We ran DFT-LDA on vysotskite (PdS) (space group P4_2/m) and found that its unit-cell parameter a is 6.350 Å and its lattice parameter c is 6.531 Å. Experiment gives it a = 6.43, c = 6.63 Å (tetragonal). We ran vdW-DF3-opt2 on NaBO2 (space group R-3c) and found that its unit-cell parameter a is 11.913 Å and its lattice parameter c is 6.312 Å. Measurements on it find a = 11.93, c = 6.46 Å. When iridarsenite (IrAs2) (space group P21/c) is calculated with r²SCAN+rVV10, the unit-cell parameter a is 6.071 Å, the unit cell dimension b is 6.082 Å, the lattice parameter c is 6.172 Å and the unit-cell angle β is 112.98 deg. Experiment gives it a = 6.055, b = 6.072, c = 6.159 Å (powder, on the paper's own axes). When body-centered cubic Mo is calculated with r2SCAN meta-GGA, the unit-cell parameter a is 3.151 Å. Experimentally, it has a = 3.15 Å. We ran r²SCAN+D4 on cubic Si3N4 and found that its unit-cell parameter a is 7.712 Å. As measured, it has a = 7.738 Å (spinel-type high-pressure modification). When Cd4As2Br3 (space group Pa-3) is calculated with revPBE+D3, the unit-cell parameter a is 12.544 Å. When it is measured, a = 12.625 Å (150 K, diffraction). We ran vdW-DF3-opt2 on CdTbCsSe3 (space group Cmcm) and found that its unit-cell parameter a is 4.248 Å, its unit cell dimension b is 15.763 Å and its lattice parameter c is 11.052 Å. In experiments on it, a = 4.261, b = 15.832, c = 11.11 Å (153 K, diffraction, on the paper's own axes). When CaF2 (space group Fm-3m) is calculated with BLYP, the unit-cell parameter a is 5.550 Å. In the lab, it shows a = 5.46 Å (host lattice for dilute Eu2+ doping). When Cr23C6 (space group Fm-3m) is calculated with r2SCAN meta-GGA, the unit-cell parameter a is 10.715 Å. Experiment gives it a = 10.659 Å (complex fcc). When K2SiO3 (space group P21/c) is calculated with revTPSS, the unit-cell parameter a is 6.303 Å, the unit cell dimension b is 13.015 Å, the lattice parameter c is 15.794 Å and the unit-cell angle β is 107.12 deg. We ran optB88-vdW on Fe4PrP12 (space group Im-3) and found that its unit-cell parameter a is 7.862 Å. Experiment gives it a = 7.812 Å (single crystal, 300 K, synchrotron X-ray azimuthal scan). We ran rev-vdW-DF2 on FeSO4 (space group Pnma) and found that its unit-cell parameter a is 8.745 Å, its unit cell dimension b is 6.757 Å and its lattice parameter c is 4.813 Å. Experiment gives it a = 8.704, b = 6.801, c = 4.787 Å (293 K, diffraction, on the paper's own axes). When spinel Fe2MnO4 is calculated with rev-vdW-DF2, the unit-cell parameter a is 8.388 Å. Measurements on it find a = 8.505 Å (jacobsite). We ran AM05 on EuK2GeSe5 (space group P2_1/c) and found that its unit-cell parameter a is 11.816 Å, its unit cell dimension b is 9.949 Å, its lattice parameter c is 8.805 Å and its unit-cell angle β is 89.79 deg. We ran RPBE on Rb3Sb2Br9 (space group P-3m1) and found that its unit-cell parameter a is 8.347 Å and its lattice parameter c is 10.203 Å. When it is measured, a = 7.939, c = 9.718 Å (diffraction). When h-MnLuO3 (space group P6_3cm) is calculated with BEEF-vdW, the unit-cell parameter a is 6.100 Å and the lattice parameter c is 11.508 Å. Measurements on it find a = 6.035, c = 11.36 Å (hexagonal, MnLuO3 type, prepared at 1400 °C, air-quenched). When rhombohedral KIO3 is calculated with r²SCANh, the unit-cell parameter a is 6.250 Å and the lattice parameter c is 7.908 Å. When BaGd2CuO5 (space group Pnma) is calculated with r2SCAN meta-GGA, the unit-cell parameter a is 12.281 Å, the unit cell dimension b is 5.721 Å and the lattice parameter c is 7.239 Å. When BaGd2CuO5 (Pnma) is measured, a = 12.321, b = 5.724, c = 7.226 Å (diffraction, on the paper's own axes). When Cu2CeSi2 (space group I4/mmm) is calculated with rVV10, the unit-cell parameter a is 4.115 Å and the lattice parameter c is 9.857 Å. In experiments on Cu2CeSi2 (I4/mmm), a = 4.1, c = 9.924 Å (ThCr2Si2 type, powder, 300 K, X-ray diffraction). When D03 Fe3Ga (space group Fm-3m) is calculated with vdW-DF2, the unit-cell parameter a is 5.899 Å. Experimentally, Fe3Ga (Fm-3m) has a = 5.812 Å. When NaCl-type TmAs is calculated with DFT (PBEsol), the unit-cell parameter a is 5.654 Å. In the lab, it shows a = 5.711 Å (NaCl type). We ran LAK on HgCs2Cl4 (space group Pnma) and found that its unit-cell parameter a is 9.964 Å, its unit cell dimension b is 7.511 Å and its lattice parameter c is 13.394 Å. Measurements on it find a = 9.82, b = 7.607, c = 13.422 Å (orthorhombic, 300 K, powder XRD, on the paper's own axes). We ran r²SCAN+rVV10 on ThSi (space group Pnma) and found that its unit-cell parameter a is 7.974 Å, its unit cell dimension b is 4.109 Å and its lattice parameter c is 5.900 Å. As measured, ThSi (Pnma) has a = 7.88, b = 4.15, c = 5.89 Å (diffraction, on the paper's own axes). We ran vdW-DF-cx on Fe2As (space group P4/nmm) and found that its unit-cell parameter a is 3.564 Å and its lattice parameter c is 5.798 Å. Experiment gives it a = 3.634, c = 5.985 Å (Cu2Sb type).